Simulation summary

## LuCo (R-3m)
PBEsol+DMFT results
calculated energy gap: 0.0 eV

## triclinic La4Ni3PtO10 (No. 2), -3% equibiaxial strain in (001), other strain components zero
HSEsol results
calculated energy gap: 2.5 eV

## rhombohedral MgVBr6 (No. 148), (0001)-plane biaxial strain: +1.5%
PBEsol+DMFT results
calculated energy gap: 0.0 eV

## trigonal ordered Si0.5Sn0.5 (No. 156)
hybrid DFT (HSE06) results
calculated energy gap: 0.8 eV

## rhombohedral LaTlS2 (No. 166), fixed LaTlSe2 cell
DFT (LDA) results
calculated energy gap: 1.9 eV

## cubic Mo6NiGa (No. 200)
DFT (LDA) results
calculated energy gap: 0.0 eV

## monoclinic C34H28N4 (No. 12), at 1.5 GPa
SCC-DFTB+LJ (tight binding) results
calculated energy gap: 1.9 eV

## Hf4MnGa (P4/mcc)
hybrid DFT (HSE06) results
calculated energy gap: 0.0 eV

## orthorhombic Zn3N2 (No. 69)
DFT (LDA) results
calculated energy gap: 0.0 eV
experimental value: Zn3N2 (cubic anti-bixbyite, Ia-3): optical gap 1.31 eV (film, optical transmittance and reflectance)

## octafluoronaphthalene (C10F8)
HSE06+D3(BJ) results
calculated energy gap: 4.0 eV

## orthorhombic RuGa2 (No. 70)
B3PW91 results
calculated energy gap: 1.0 eV
experimental value: band gap 0.36 eV (polycrystal, 95% dense, Arrhenius fit of resistivity above 500 K)

## hexagonal ScTaNi4Ga2 (No. 187)
DFT (r2SCAN) results
calculated energy gap: 0.0 eV

## tetragonal Zr2CoN2 (No. 139)
DFT (r2SCAN) results
calculated energy gap: 0.0 eV

## rhombohedral CaY2ZrO6 (No. 146), sheared by +6.75% between the [0001] and [11-20] axes
DFT (r2SCAN) results
calculated energy gap: 5.1 eV

## rhombohedral Ca2Au3Ga (No. 166)
DFT-PBEsol results
calculated energy gap: 0.0 eV

## Ta5VRhNi (P1)
HISS results
calculated energy gap: 0.0 eV

## monoclinic BClBrI (No. 11)
GW (G₀W₀@HSE06) results
calculated energy gap: 6.6 eV

## orthorhombic ZnSnP14 (No. 62), under uniaxial strain of +3% in the [010] direction, other dimensions fixed
hybrid DFT (HSE06) results
calculated energy gap: 1.8 eV
experimental value: unstrained ZnSnP14 (Pnma): band gap 1.6 eV

## orthorhombic Lu2S3 (No. 62), uniaxial [001] strain of +1%
hybrid DFT (HSE06) results
calculated energy gap: 1.6 eV
experimental value: unstrained Lu2S3 (corundum, R-3c): band gap 3.18 eV

## PdAs2O6 (P-31m)
AM05 results
calculated energy gap: 0.0 eV

## orthorhombic Rh3Al (No. 59)
DFT-PBEsol results
calculated energy gap: 0.0 eV

## rhombohedral InAlZnO4 (No. 160)
DFT-PBEsol results
calculated energy gap: 1.8 eV

## tetragonal HfZnGa2 (No. 123)
hybrid DFT (HSE06) results
calculated energy gap: 0.0 eV

## hexagonal NiZn2Al (No. 194), fixed PtZn2Al cell
WC results
calculated energy gap: 0.0 eV